Computed values

DFT (PBEsol) gives beta-Nb<sub>2</sub>C a density of states within about 0.4 eV of the Fermi level of 0.497 states/eV per atom and a highest zone-centre vibration of the computed cell of 663.7 cm⁻¹.
BKS (force field) gives SiO<sub>2</sub> (R32) (under an applied pressure of 10 GPa) (remark: doubtful: it relaxed to a cell whose proportions differ from the given one's by over 8%) a volume of 13.3 Å³ per atom. When SiO2 (P3121) at ambient pressure is measured, the volume is 12.56 Å³/atom (diffraction).
DFT (r2SCAN) gives Nb2OsNiSn2 (I-42d) a lowest optical phonon at the zone centre (negative if imaginary) of 91.67 cm⁻¹.
HSE06+D3(BJ) gives ordered Zr<sub>0.5</sub>Ti<sub>0.5</sub>Se<sub>2</sub> (P2/m) (under biaxial strain of +1.5% in the (100) plane) (remark: without LO-TO splitting) a highest zone-center phonon frequency of 299 cm⁻¹.
PET-OMat-S (machine-learned potential) gives NiCu<sub>2</sub>Zn (Fm-3m) an elastic constant C11 of 136.1 GPa, an elastic constant C12 of 146.6 GPa and an elastic constant C44 of 100.1 GPa.
mBEEF gives ordered In<sub>0.5</sub>Al<sub>0.5</sub>P<sub>0.5</sub>Sb<sub>0.5</sub> (P222<sub>1</sub>) a mean electron effective mass of 0.13 electron masses.
DD-RSH-CAM gives ordered Na<sub>0.5</sub>Li<sub>1.5</sub>SrS<sub>2</sub> (Cm) (with the lattice vectors of NaLi<sub>3</sub>Sr<sub>2</sub>Se<sub>4</sub>) a calculated smallest direct gap of 5.003 eV.
hybrid DFT (HSE06) gives Ba<sub>2</sub>SrNBi (P4/mmm) a calculated band gap of 0.28 eV.
hybrid DFT (HSE06) predicts that beta-SiC has a calculated band gap of 2.25 eV. When SiC (F-43m) is measured, the band gap is 2.2 eV (3C, bulk).
DFT (PBEsol) predicts that LiPr<sub>2</sub>S<sub>3</sub>H (Immm) (remark: doubtful) has a density of states within about 0.2 eV of the Fermi level of 2.310 states/eV per atom.
DFT (PBEsol) gives YAl<sub>3</sub>N<sub>4</sub> (I-42m) a static dielectric constant of 10.9.
evGW0@PBEsol predicts that SrAuF<sub>5</sub> (P-1) has a calculated smallest direct gap of 7.138 eV.
LAK gives Ca3InO (Pm-3m) a formation energy of -1.55 eV per atom.
hybrid DFT (HSE06) predicts that MgNb2O6 (Amm2) has a formation energy of -2.69 eV per atom. In the lab, MgNb2O6 (Pbcn) shows a formation enthalpy of -2576 kJ/mol (powder, DSC heat of reaction of MgO with Nb2O5).
DFT (PBEsol) gives La3Ga2 (I4/mmm) (+1.5% biaxial strain in the (001) plane) a density of states within about 0.2 eV of the Fermi level of 1.120 states/eV per atom, an energy relative to the unstrained cell of 1.494 meV/atom and a mean in-plane stress, positive in tension of 0.554 GPa.
OFR2 predicts that ordered Sn<sub>0.375</sub>Ge<sub>0.25</sub>Si<sub>0.375</sub> (P3m1) has a density of states within about 0.2 eV of the Fermi level of 0.161 states/eV per atom.